Simulation summary

Formula	Symmetry	System	Theory	Result	experiment
RhSn₄	I4/mmm	-	PBE	magnetization M 0.0 μB per atom	-
LiCo2S2	P4mm	-	r2SCAN	ΔH_f -0.6 eV atom⁻¹	-
KNiF5	P21	-	r2SCAN	F₂ release energy 0.93 eV per molecule; mass loss as F₂ in the first decomposition step 4.9 %	-
P₄S₅I₂	P1	-	r²SCAN+D4	ΔH_f -0.1 eV atom⁻¹	-
KAuS	Cmcm	-	r2SCAN	calculated smallest direct gap 2.64 eV	-
Tl2Ba2Se3	R-3m	-	r²SCAN+rVV10	volume 35 Å³ per atom	-
Zn2AuGaO4	P-3m1	-	r2SCAN	magnetization M 0.0 μB per atom	-
LiBaSeF	P4/nmm	-	an optimally tuned hybrid (PBE-based)	tuned amount of Fock exchange in the short range 39.7 %; spatial spread of the Wannier orbital on which the hybrid functional is tuned 2.74 Å²	-
OsAl₂	P6₂22	non-spin-polarized	PBE	mass density 9.56 g/cc; cohesive energy E_c 5.62 eV atom⁻¹	-
Zr₂AgAl₃	P6₃/mmc	-	r2SCAN	magnetization M 0.2 μB per atom	-
Ta2W3C4	P63/mmc	-	r2SCAN	mass density 15.57 g/cc; E_hull (compound itself excluded from the hull) 109 meV/atom; cohesive energy E_c 8.08 eV atom⁻¹; electronic density of states at the Fermi level N(E_F) 0.28 per eV per atom	-
SmPd₅As	P4/mmm	-	PBE	volume 18 Å³ per atom	-
RbTaF₆	R3̄	-	r²SCAN+rVV10	magnetization M 0.0 μB per atom	-
YTh₂H₆	I4/mmm	-	r²SCAN+rVV10	mass density 7.98 g/cc; E_hull (compound itself excluded from the hull) 3 meV/atom; cohesive energy E_c 4.14 eV atom⁻¹; electronic density of states at the Fermi level N(E_F) 0.19 per eV per atom	-
LiIrS₂	R3̄m	-	r2SCAN	volume 16 Å³ per atom	-
MgPdBr6	R3	-	r²SCAN+rVV10	ΔH_f -0.8 eV atom⁻¹	-
NaSrCrF₆	P2₁/c	-	r²SCAN+U	volume 14 Å³ per atom	volume = 13.76 Å³/atom (diffraction)
K₂W₄O₁₃	P1̄	-	r²SCAN+rVV10	volume 15 Å³ per atom	-
K₂CuMnF₆	Cmmm	-	r²SCAN+U	magnetization M 0.4 μB per atom	-
SnP₃	R3̄m	-	r²SCAN+rVV10	mass density 4.21 g/cc; E_hull (compound itself excluded from the hull) 5 meV/atom; cohesive energy E_c 3.57 eV atom⁻¹; electronic density of states at the Fermi level N(E_F) 0.22 per eV per atom	density = 4.1 g/cm³ (273 K)
CsPbBr₃	P6₃/mmc	-	HSEsol	volume 40 Å³ per atom	CsPbBr3 (Pnma): volume = 39.66 Å³/atom (293 K, diffraction)
SrLaNiO4	Cmmm	-	r²SCAN+U	mass density 6.35 g/cc; E_hull (compound itself excluded from the hull) -15 meV/atom	-
Ba₄Bi₂Te	I4/mmm	-	HSE06	calculated smallest direct gap 0.34 eV; mass density 4.97 g/cc; E_hull (compound itself excluded from the hull) 292 meV/atom	-
BaPdSe₂S₄	P4₂/m	-	r²SCAN+rVV10	ΔH_f -0.7 eV atom⁻¹	-